We ran r2SCAN meta-GGA on TlBiS₂ [Fd3̄m, #227] and found that its heat of formation is -0.47 eV atom⁻¹.
We ran r2SCAN meta-GGA on rhombohedral perovskite PrAlO₃ and found that its heat of formation is -3.58 eV atom⁻¹.
We ran r2SCAN meta-GGA on Sr₃CoN₃ [P6₃/m, #176] and found that its heat of formation is -0.70 eV atom⁻¹.
We ran r2SCAN meta-GGA on PaPtP [I41md] and found that its heat of formation is -1.23 eV atom⁻¹.
We ran r2SCAN meta-GGA on LiIrBeAl [F-43m] and found that its heat of formation is -0.55 eV atom⁻¹.
When Nb₂Ni₁₁Ga₇ [P3̄m1, #164] is calculated with r2SCAN meta-GGA, the heat of formation is -0.35 eV atom⁻¹.
When L12 Ni3Sn [Pm-3m] is calculated with DFT (PBE), the heat of formation is -0.17 eV atom⁻¹. In the lab, Ni3Sn (LT, P63/mmc) shows a formation enthalpy of -93.8 kJ/mol, or -0.243 eV/atom (298 K).
When Sr₂SnSe₄ [Fd3̄m, #227] is calculated with r2SCAN+rVV10, the heat of formation is -1.40 eV atom⁻¹.
We ran DFT (PBEsol) on BaHg₂In₆ [P4/mmm, #123] and found that its heat of formation is -0.21 eV atom⁻¹.
When LuMoN₃ [Pna2₁, #33] is calculated with r2SCAN+rVV10, the heat of formation is -1.11 eV atom⁻¹.
We ran r2SCAN meta-GGA on half-Heusler DyPdBi and found that its heat of formation is -1.06 eV atom⁻¹.
When KSnAs [P6₃mc, #186] is calculated with r2SCAN+rVV10, the heat of formation is -0.48 eV atom⁻¹.
When BaAg₂Sb₂ [I4/mmm, #139] is calculated with r2SCAN+rVV10, the heat of formation is -0.55 eV atom⁻¹.
When SiP₂O₇ [P2₁/c, #14] is calculated with r2SCAN meta-GGA, the heat of formation is -2.44 eV atom⁻¹.
When TlCuThTe₃ [Cmcm, #63] is calculated with r2SCAN+rVV10, the heat of formation is -0.86 eV atom⁻¹.
When CuGaGeTe₄ [I4̄, #82] is calculated with r2SCAN+rVV10, the heat of formation is -0.21 eV atom⁻¹.
We ran r2SCAN+rVV10 on Y₂GeCl₂ [R3̄m, #166] and found that its heat of formation is -1.96 eV atom⁻¹.
When MgHg₂ZnS₄ [I4̄2m, #121] is calculated with r2SCAN meta-GGA, the heat of formation is -0.75 eV atom⁻¹.
We ran r2SCAN meta-GGA on Ti₃B₄N [R3̄m, #166] and found that its heat of formation is -1.27 eV atom⁻¹.
We ran r2SCAN meta-GGA on Ca2ZnSi2O7 [P-421m] and found that its heat of formation is -3.00 eV atom⁻¹.
We ran BEEF-vdW on SrZnVN₃ [Cc, #9] and found that its heat of formation is -0.74 eV atom⁻¹.
When Na₃BN₂ [P4₂/mnm, #136] is calculated with r2SCAN meta-GGA, the heat of formation is -0.62 eV atom⁻¹.
We ran r2SCAN meta-GGA on AgCrSe2 [R-3m] and found that its heat of formation is -0.55 eV atom⁻¹.
When CdI2-type GeI₂ is calculated with rev-vdW-DF2, the heat of formation is -0.35 eV atom⁻¹. Measurements on it find a formation enthalpy of -77.83 kJ/mol (powder, 298 K, solution calorimetry).